Formula, Space group, System, lab value, Method, Remark, Result
niobium diselenide (NbSe2), -, "2D sheet, biaxial strain ε∥ = -0.75%", -, GGA-PBE, -, mean distance to the nearest neighbour 2.609 Å; height between the outermost atoms 3.373 Å; shortest distance from Nb to its first shell of neighbours 2.609 Å; longest distance from Nb to its first shell of neighbours 2.609 Å
Co-Ni-Fe compound Co2NiFe, I4/mmm, -, -, GGA-PBEsol, -, density 9.120 g/cm³; mean distance to the nearest neighbour 2.461 Å; lattice constant a 3.480 Å; lattice constant c 6.987 Å; mean distance from the Fe site to its 12 nearest neighbours 2.464 Å
ordered CdS0.5Se0.5, P-4m2, -, -, PET-OMat-S (machine-learned potential), -, volume 28.0 Å³/atom
Ga2PAs, P3m1, -, -, PET-OMAD-S+D3(BJ) (machine-learned potential), -, lowest optical phonon at the zone centre (negative if imaginary) 56.62 cm⁻¹
SiO2, P6222, +1.5% biaxial strain in the (10-10) plane, "SiO2 (amorphous): electron mass 0.5 m_e (film, tunnelling effective mass, thermally grown thin oxide, Fowler-Nordheim tunnelling)", GGA-PBEsol, -, mean electron effective mass 0.52 m_e
ordered PbHf0.5Ti0.5O3, Amm2, -, -, r2SCAN meta-GGA, -, formation energy -2.71 eV/atom
zinc tin oxide ZnSnO2, P4mm, -, -, HSE06@PBE, -, calculated band gap 2.28 eV
Hf-Mg-Zn compound HfMgZn4, Pmma, ε_biax = +1.5% in the (001) plane, -, GGA-PBE, -, lattice constant a 5.337 Å; lattice constant b 5.263 Å; lattice constant c 7.223 Å; density 7.600 g/cm³; mean distance to the nearest neighbour 2.719 Å; shortest distance from Hf to its first shell of neighbours 2.936 Å
ordered Ga0.625Al0.375N, Cm, -, -, RPBE, -, hole mass (harmonic mean over directions) 0.539 m_e
bromine trifluoride (BrF3), Cmc2_1, uniaxial strain ∥ [001]: +2%, -, DFT-LDA, -, mean electron effective mass 1.45 m_e
lead tin oxide PbSnO2, -, "2D sheet, biaxial strain ε∥ = +1.6%", -, WC, -, calculated band gap 2.42 eV
thorium nickel germanide ThNi2Ge2, I4/mmm, ε_biax = +1.5% in the (001) plane, -, SevenNet-l3i5 (machine-learned potential), -, volume 17.2 Å³/atom
sodium platinum oxide Na2PtO3, Fddd, ε_biax = -2% in the (001) plane, -, WC, -, mean electron effective mass 1.78 m_e
W3ZrGeSi7, I4mm, on the lattice of W3MoGeSi7, -, GGA-PBEsol, -, density of states within about 0.4 eV of the Fermi level 0.250 states/eV per atom
ordered W0.5Mo0.5S2, P-6m2, ε_biax = -2% in the (0001) plane, "unstrained W0.5Mo0.5S2 (alloy, P63/mmc): band gap 1.4 eV (photoluminescence at ambient conditions)", PBE+D3(BJ), -, calculated band gap 0.86 eV
CuPt-ordered In0.5Ga0.5P, R3m, uniaxial strain ∥ [0001]: +1%, "unstrained In0.5Ga0.5P (CuPt-ordered, R3m): band gap 1.85 eV (298 K, ordered alloy, smallest gap observed)", GGA-PBEsol, -, calculated band gap 0.62 eV
yttrium aluminum nitride YAl2N3, P-3m1, -, -, GGA-PBE, without LO-TO splitting, highest zone-center phonon frequency 699 cm-1
tin monoxide (SnO), -, 2D sheet, -, PW91, -, ionization energy 5.08 eV
lutetium yttrium aluminum oxide LuYAl2O6, Fm-3m, -, -, GGA-PBEsol, -, hole mass (harmonic mean over directions) 0.730 m_e
Tm2Os3Co10, P4/mbm, -, -, GGA-PBE, -, volume 14.0 Å³/atom
InB3P4, R3m, -, -, PET-OMAD-S (machine-learned potential), -, elastic constant C11 227.2 GPa; elastic constant C12 69.82 GPa; elastic constant C13 32.49 GPa; elastic constant C33 77.58 GPa; elastic constant C44 -131.2 GPa
BaBi2Pb, P4/mmm, -, -, BLYP, -, volume 38.4 Å³/atom
ordered Ca0.5Ba0.5Hf0.5Zr0.5O3, Pm, -, -, HSE06@PBE, -, calculated band gap 5.37 eV
MoTaSb2Cl2, P-6m2, -, -, DFT-LDA, -, density of states within about 0.2 eV of the Fermi level 0.573 states/eV per atom